Compound	Space group	System	Functional	Result	experimental value
trigonal PtSeTe	P3m1	-	PBE+D3(BJ)	lattice constant a 3.925 Å; lattice constant c 4.890 Å; density 10.23 g/cm³; mean distance to the nearest neighbour 2.611 Å	-
monoclinic Sn4S5SeTe2	Cm	-	PBEsol	lattice constant a 13.23 Å; lattice constant b 7.330 Å; lattice constant c 7.819 Å; density 5.215 g/cm³; mean distance to the nearest neighbour 2.644 Å; β of the conventional cell 125.5 °	-
B2 MgAu	Pm-3m	-	PBEsol	lattice constant a 3.257 Å; density 10.64 g/cm³; mean distance to the nearest neighbour 2.820 Å; shortest distance from Mg to its first shell of neighbours 2.820 Å; longest distance from Mg to its first shell of neighbours 2.820 Å	a = 3.266 Å (CsCl type (B2))
Hf2Ti3N5	R-3m	-1% biaxial strain in the (0001) plane	PBE	lattice constant a 3.078 Å; lattice constant c 37.88 Å; density 9.148 g/cm³; mean distance to the nearest neighbour 2.166 Å; shortest distance from N to its first shell of neighbours 2.132 Å; longest distance from N to its first shell of neighbours 2.218 Å	-
fluorite-type CoSi2	Fm-3m	-	PBE	lattice constant a 5.358 Å; density 4.970 g/cm³; mean distance to the nearest neighbour 2.320 Å; shortest distance from Si to its first shell of neighbours 2.320 Å; longest distance from Si to its first shell of neighbours 2.320 Å	a = 5.36 Å (fluorite, 298 K), density 4.92 g/cm³ (CaF2 type)
orthorhombic MoW2O9	Cmmm	-0.75% [010] uniaxial strain	PBE	lattice constant a 7.472 Å; lattice constant b 12.79 Å; lattice constant c 3.831 Å; density 5.510 g/cm³; mean distance to the nearest neighbour 1.912 Å; shortest distance from O to its first shell of neighbours 1.904 Å	-
Co2ZrSi2	I4/mmm	-	PBEsol	lattice constant a 3.705 Å; lattice constant c 9.581 Å; density 6.698 g/cm³; mean distance to the nearest neighbour 2.350 Å	-
monoclinic Y2GeSiO7	Cm	+2% [001] uniaxial strain	PBEsol	lattice constant a 6.879 Å; lattice constant b 8.967 Å; lattice constant c 4.943 Å; density 4.349 g/cm³; mean distance to the nearest neighbour 1.785 Å; shortest distance from Y to its first shell of neighbours 2.202 Å	-
TiZrS4	P-3m1	-	r²SCAN+D3(BJ)	lattice constant a 3.548 Å; lattice constant c 22.99 Å; density 3.542 g/cm³; mean distance to the nearest neighbour 2.494 Å; shortest distance from Zr to its first shell of neighbours 2.537 Å; longest distance from Zr to its first shell of neighbours 2.537 Å	-
trigonal MgGe2SnTe5	P3m1	-1% [0001] uniaxial strain	rev-vdW-DF2	lattice constant a 4.273 Å; lattice constant c 16.16 Å; density 6.018 g/cm³; mean distance to the nearest neighbour 2.935 Å; shortest distance from Te to its first shell of neighbours 2.830 Å; longest distance from Te to its first shell of neighbours 3.244 Å	-
tetragonal NbHfO4	P-4m2	pressure: 3 GPa	PBE	lattice constant a 3.564 Å; lattice constant c 5.102 Å; density 8.592 g/cm³; mean distance to the nearest neighbour 2.051 Å; shortest distance from Hf to its first shell of neighbours 2.060 Å; longest distance from Hf to its first shell of neighbours 2.060 Å	-
monoclinic NiCoSi2	P2_1	-2.4% [100] uniaxial strain	PBEsol	lattice constant a 4.308 Å; lattice constant b 4.453 Å; lattice constant c 4.460 Å; density 6.746 g/cm³; mean distance to the nearest neighbour 2.304 Å; shortest distance from Ni to its first shell of neighbours 2.307 Å	-
nickeline (NiAs)	P63/mmc	at 5 GPa	PBEsol	lattice constant a 3.565 Å; lattice constant c 4.894 Å; density 8.237 g/cm³; mean distance to the nearest neighbour 2.395 Å; shortest distance from As to its first shell of neighbours 2.395 Å; longest distance from As to its first shell of neighbours 2.395 Å	NiAs (NiAs type, P63/mmc) at ambient pressure: a = 3.6, c = 5 Å; NiAs (niccolite, P63/mmc) at ambient pressure: density 8 g/cm³
Sr3CrO5	I4/mcm	-	PBE+U	lattice constant a 6.957 Å; lattice constant c 11.42 Å	-
orthorhombic barium chloride	-	-0.75% (100) biaxial strain	PBEsol	lattice constant a 7.839 Å; lattice constant b 4.651 Å; lattice constant c 9.290 Å; density 4.083 g/cm³; mean distance to the nearest neighbour 3.074 Å; shortest distance from Ba to its first shell of neighbours 3.020 Å	BaCl2 (Pnma): a = 7.865, b = 4.731, c = 9.421 Å (quoted from Brackett et al., on the paper's own axes); unstrained BaCl2 (Pnma): density 3.9 g/cm³ (given as relative density)
monoclinic Ge4STe3	Pm	+2% [001] uniaxial strain	rev-vdW-DF2	lattice constant a 4.305 Å; lattice constant b 4.117 Å; lattice constant c 12.15 Å; density 5.460 g/cm³; mean distance to the nearest neighbour 2.712 Å; shortest distance from S to its first shell of neighbours 2.482 Å	-
hexagonal NbSiC2	P6_3mc	pressure: 4 GPa	PBE	lattice constant a 3.202 Å; lattice constant c 10.97 Å; density 4.944 g/cm³; mean distance to the nearest neighbour 1.952 Å; shortest distance from Nb to its first shell of neighbours 2.040 Å; longest distance from Nb to its first shell of neighbours 2.187 Å	-
orthorhombic SnTiHf2O8	Immm	-	PBEsol	lattice constant a 6.300 Å; lattice constant b 6.686 Å; lattice constant c 6.741 Å; density 7.620 g/cm³; mean distance to the nearest neighbour 2.007 Å; shortest distance from Hf to its first shell of neighbours 2.060 Å	-
cubic AlCoAg2	Fm-3m	-	PBE	lattice constant a 6.237 Å; density 8.256 g/cm³; mean distance to the nearest neighbour 2.701 Å	-
Ba3Ru2O7	I4/mmm	-2% uniaxial strain along [001]	PBEsol	lattice constant a 3.992 Å; lattice constant c 20.89 Å; density 7.243 g/cm³; mean distance to the nearest neighbour 2.166 Å; shortest distance from O to its first shell of neighbours 1.986 Å; longest distance from O to its first shell of neighbours 1.996 Å	-
rhombohedral MgGeN2 (magnesium germanium nitride)	R3m	+1.5% (0001) biaxial strain	PBEsol	lattice constant a 3.248 Å; lattice constant c 16.10 Å; density 4.230 g/cm³; mean distance to the nearest neighbour 1.888 Å; shortest distance from Mg to its first shell of neighbours 2.009 Å; longest distance from Mg to its first shell of neighbours 2.143 Å	unstrained MgGeN2 (Pna21): density 4.41 g/cm³ (X-ray density, X-ray powder diffraction)
cubic Mg3CTe	Pm-3m	-	PBEsol	lattice constant a 4.460 Å; density 3.978 g/cm³; mean distance to the nearest neighbour 2.415 Å; shortest distance from Te to its first shell of neighbours 3.154 Å; longest distance from Te to its first shell of neighbours 3.154 Å	-
orthorhombic perovskite strontium zirconium oxide	Pnma	-2% [010] uniaxial strain	r2SCAN	lattice constant a 5.867 Å; lattice constant b 8.054 Å; lattice constant c 5.835 Å; density 5.465 g/cm³; mean distance to the nearest neighbour 2.173 Å; shortest distance from Sr to its first shell of neighbours 2.503 Å	SrZrO3 (perovskite, Pnma): a = 4.101 Å (on the paper's own axes); unstrained SrZrO3 (Pnma): density 5.48 g/cm³
monoclinic AuSbS2	C2/m	pressure: 1 GPa	PBE	lattice constant a 6.978 Å; lattice constant b 3.857 Å; lattice constant c 7.352 Å; density 7.385 g/cm³; mean distance to the nearest neighbour 2.624 Å; shortest distance from S to its first shell of neighbours 2.569 Å	-